First-principles data

Crystal & Space group & System & Theory & Remark & Result & observed \\
\hline
HfIrCoIn & F-43m & - & LDA & - & net magnetization 0.22 Bohr magnetons per atom & - \\
In$_{5}$Ga$_{3}$P$_{8}$ & Cm, No. 8 & neutral O$_{\mathrm{i}}$, 32-atom simulation cell, with respect to the elemental phases & r²SCAN+rVV10 & doubtful: it includes the strain energy of another functional's geometry & E$_{form}$ -1.79 eV & - \\
BaAl$_{2}$Se$_{2}$Te$_{2}$ & Cccm, No. 66 & - & MACE-MPA-0 (machine-learned potential) & - & K$_{0}$ 23 GPa & - \\
Pt$_{3}$Ag$_{5}$ & R$\bar{3}$m, No. 166 & Cu$_{\mathrm{Ag}}$ (site 1 of 3), 1 of 20 replaced & HSE06 & - & substitution energy -0.08 eV & - \\
RhNiCuGa & - & (110)-cut slab, roughly 8 Å in thickness, outermost Cu sites occupied by Au & r2SCAN & - & workfunction 5.11 eV & - \\
Zr4NbCN4 & R3m & neutral N vacancy (site 2 of 4), 30-atom cell, from the pure elements & r²SCAN+D3(BJ) & - & E$_{form}$ 3.74 eV & - \\
Mg$_{4}$CdTe$_{5}$(11$\bar{2}$0) surface & R3m, No. 160 & film thickness 4.6 Å & r2SCAN & - & E$_{vac}$ − E$_{CBM}$ 2.92 eV & - \\
CrMnPd$_{6}$ & P4/mmm, No. 123 & Sb$_{\mathrm{Cr}}$, 1 of 4 replaced & N12 & - & density of states within about 0.4 eV of the Fermi energy 1.091 states/eV per atom; spin polarization near the Fermi level 27.78 %; total spin magnetic moment of the cell 26.37 Bohr magnetons; maximum site-projected spin moment 3.818 Bohr magnetons & - \\
Y3PSbAs & C2/m & - & r2SCAN & - & ρ$_{calc}$ 5.311 g/cm^3; nearest-neighbor distance averaged over all atoms 2.908 angstrom; unit-cell parameter a 21.72 angstrom; b-axis lattice constant 4.164 angstrom; unit cell dimension c 7.249 angstrom; angle between the a and c axes of the conventional cell 109.4 deg & - \\
V$_{2}$Pt(001) surface & I4/mmm, No. 139 & film thickness 11.8 Å & HSE12 & - & calculated band gap 0.00 eV & - \\
Sr$_{3}$LaFe$_{4}$O$_{12}$ & Im$\bar{3}$m, No. 229 & neutral La$_{\mathrm{Sr}}$, 40-atom simulation cell, with respect to the elemental phases & HSE06 & doubtful: it includes the strain energy of another functional's geometry & E$_{form}$ -3.04 eV & - \\
Sr$_{2}$Pt$_{4}$Zn$_{3}$Al & P$\bar{4}$m2, No. 115 & Cu$_{\mathrm{Pt}}$ (site 2 of 3), with 5% copper & r2SCAN & - & density of states within about 0.4 eV of the Fermi energy 0.338 states/eV per atom & - \\
MgZrRhCu & F$\bar{4}$3m, No. 216 & neutral V$_{\mathrm{Mg}}$, 32-atom simulation cell, with respect to the elemental phases & PBEsol & - & E$_{form}$ 2.53 eV & - \\
Ni$_{6}$InSn & P$\bar{6}$m2, No. 187 & neutral V$_{\mathrm{Ni}}$ (site 2 of 2), calculated in a cell of 24 atoms & PBEsol & - & density of states within about 0.4 eV of the Fermi energy 1.093 states/eV per atom & - \\
Ta$_{5}$GaSi$_{2}$ & Fmmm, No. 69 & Zn$_{\mathrm{Ga}}$, 1 of 4 replaced & N12 & doubtful: it includes the strain energy of another functional's geometry & substitution energy 1.11 eV & - \\
Nb2Al3 & C2/m & (100) surface, 10.4 Å film & PET-OMat-S (machine-learned potential) & - & specific surface energy 1.68 J m⁻² & - \\
Ti2Au2AlIn & Amm2 & - & r²SCAN+D3(BJ)+SOC & doubtful: the average over energy may be far from the value at the Fermi level itself, and can even change the other way & density of states within about 0.4 eV of the Fermi energy 0.770 states/eV per atom & - \\
Cd3HgS2Se2 & R3m & (11-20) surface, 6.3 Å film & PBEsol & - & valence band maximum below the vacuum level 5.66 eV & - \\
HfMoGe(001) surface & Pnma, No. 62 & film thickness 12.4 Å & PBEsol & - & density of states within about 0.2 eV of the Fermi energy 0.518 states/eV per atom & - \\
Sb$_{6}$S$_{3}$Se$_{2}$Te$_{4}$ & Cm, No. 8 & 2D form, 1-layer-thick film & HSE06+D3 & - & calculated band gap 1.03 eV & - \\
K$_{3}$AgAu$_{2}$As$_{2}$ & C2/m, No. 12 & - & PBEsol+D3(BJ) & doubtful: it includes the strain energy of another functional's geometry & E$_{mix}$ (ref. K$_{3}$Au$_{3}$As$_{2}$ and K$_{3}$Ag$_{3}$As$_{2}$, both R$\bar{3}$m) -8.140 meV/atom & - \\
lapieite (CuNiSbS$_{3}$) & - & - & PBEsol & - & E$_{f}$ -0.37 eV per atom & - \\
CuAl2-type iron distannide & - & Nb$_{\mathrm{Fe}}$, 1 of 8 replaced & r2SCAN & not the ground state & unit-cell parameter a 6.688 angstrom; unit cell dimension c 5.324 angstrom; ⟨d$_{NN}$⟩ (dopant site, 10-fold coordination) 2.868 angstrom; relative variation of the volume per atom 2.702 % & - \\
TiAl$_{2}$ & I4$_{1}$/amd, No. 141 & - & EAM (force field) & - & volume per atom 16.6 Å3/atom & TiAl2 (Cmmm): volume 16.09 Å³/atom (diffraction) \\